Simulation summary

Compound, Space group, Case, experiment, Functional, Result
hexagonal Sc2GeTe, P6_3/mmc, +2.4% uniaxial strain along [11-20], -, HSE06, computed band-gap energy 0.00 eV
ScNbO4, P2/c, on the lattice of AlNbO4, "unstrained ScNbO4 (monoclinic wolframite-type, P2/c): band gap = 4.8 eV (powder, UV-vis diffuse reflectance)", HSE06, computed minimum vertical band gap 4.995 eV
tetragonal Pb2SeTe, I-42d, -, -, PBEsol, E_f -0.18 eV/atom
orthorhombic CsRbLi2Zn2O4, C222, +1% uniaxial strain along [001], -, r2SCAN, mean atomic volume 14.7 A^3/atom
BaIn2O2, I41/amd, on the lattice of BaAu2O2, -, PBEsol, lowest optical phonon frequency at Γ (imaginary shown as negative) -312.1 1/cm
cubic tantalum (Ta), Pm-3n, -, -, BEEF-vdW, electronic DOS in a window of about ±0.2 eV centered on the Fermi energy 0.937 states/eV per atom
triclinic Cs2Ag2ZrS3Se, P1, -, -, DD-r2SCANH, computed band-gap energy 3.63 eV
monoclinic Na2PdO3, C2/m, -, -, r2SCAN+D3(BJ)-ATM, E_f -1.29 eV/atom
rhombohedral Sr2Al3Ge, R-3m, -, -, PBEsol, intrinsic resistivity at 300 K 31.1 μΩ cm
trigonal InAl5AsSb5, P3m1, +3% biaxial strain in the (11-20) plane, -, PET-MAD-S 1.6 (machine-learned potential), ΔE vs. the undeformed cell 16.38 meV per atom; average in-plane stress (tensile positive) 2.949 GPa
tetragonal Zr3Au2Ga, P4/mmm, -, -, PBEsol, "C33 212.7 GPa; C44 87.42 GPa; intraband plasma frequency ωp (isotropic average) 5.385 eV; ħω_p,ab 6.186 eV; unscreened plasma frequency along c 3.234 eV; ⟨ρλ⟩ (orientational average) 9.819 10⁻¹⁶ Ω m²"
Sr2OI2, Ibam, "+2% biaxial strain in the (100) plane, other dimensions held", -, r2SCAN, computed band-gap energy 3.85 eV
triclinic Cd2Zn4Se4STe, P1, -, -, AM05, conduction-band effective mass 0.09 m₀
cubic BaNbO3, -, at 10 GPa, -, r2SCAN, B0 229 GPa
YGe3, Cmcm, +1% uniaxial strain along [010], -, v2-sregTM, electronic DOS in a window of about ±0.2 eV centered on the Fermi energy 0.302 states/eV per atom
β-strontium cyanamide, -, -, -, M05-2X, computed band-gap energy 6.74 eV
cubic LiZrRhPb, F-43m, -, -, r2SCAN, mass per unit volume 9.762 g/cm3; average nearest-neighbor distance ⟨dNN⟩ 2.825 Å; a 6.525 Å; mean Pb-site bond distance (CN = 8) 2.825 Å
HfSn3S5Se3, R3m, -, -, HSE06, computed minimum vertical band gap 1.133 eV; hole effective mass (harmonic mean over directions) 0.537 m₀
SrZrSeO6, P312, -, -, PBEsol, mean atomic volume 13.9 A^3/atom
trigonal Y3Sc2GaN6, P3m1, -, -, PBEsol, C33 368.0 GPa; C44 98.89 GPa; Hill-averaged Poisson ratio 0.276; longitudinal acoustic velocity (polycrystalline average) 7.472 km s⁻¹; polycrystalline transverse sound velocity 4.154 km s⁻¹; elastic-constant Debye temperature TD 594.9 K
tetragonal BeZnSn2As4, I-4, on the lattice of BeCdSn2As4, -, HSE06, computed band-gap energy 0.89 eV
orthorhombic CdZr3N, Pmmm, -, -, r2SCAN+rVV10, electronic DOS in a window of about ±0.2 eV centered on the Fermi energy 0.564 states/eV per atom
orthorhombic Pb4GeSn3, Cmm2, +3.6% uniaxial strain along [001], -, r2SCAN, mean atomic volume 37.2 A^3/atom
GaAl6P4As3, R3m, -1% biaxial strain in the (11-20) plane, -, PBEsol, lowest optical phonon frequency at Γ (imaginary shown as negative) 43.48 1/cm; average high-frequency dielectric constant 9.110; directionally averaged long-wavelength refractive index 3.018
monoclinic VCdBr4, C2/m, -, -, rVV10, mean atomic volume 27.6 A^3/atom
rhombohedral Sn2AsSe, R-3m, on the lattice of Sn2AsTe, -, HSE06, computed band-gap energy 0.00 eV
orthorhombic Nb3Ru6Mn2Fe, Immm, -, -, HSE06, magnetic moment per atom 1.18 Bohr magnetons per atom
rhombohedral Na2PbCdCl6, R3, +1.5% uniaxial strain along [1-100], -, HSE12, computed band-gap energy 4.91 eV
monoclinic Mo2SSe2Te, Pm, -1% biaxial strain in the (001) plane, -, SevenNet-l3i5+D3(BJ) (machine-learned potential), lowest optical phonon frequency at Γ (imaginary shown as negative) 83.93 1/cm
GaAl3N2P2, Pm, -, -, r2SCAN, hole effective mass (harmonic mean over directions) 0.429 m₀
BeZn3Se2Te2, Pmm2, -, -, LDA+U, average high-frequency dielectric constant 7.629; directionally averaged long-wavelength refractive index 2.762
tetragonal CaYTiPt2, I-4m2, -, -, PET-OMAD-S (machine-learned potential), C44 16.00 GPa; Hill-averaged Poisson ratio 0.408; longitudinal acoustic velocity (polycrystalline average) 3.760 km s⁻¹; polycrystalline transverse sound velocity 1.480 km s⁻¹; elastic-constant Debye temperature TD 177.1 K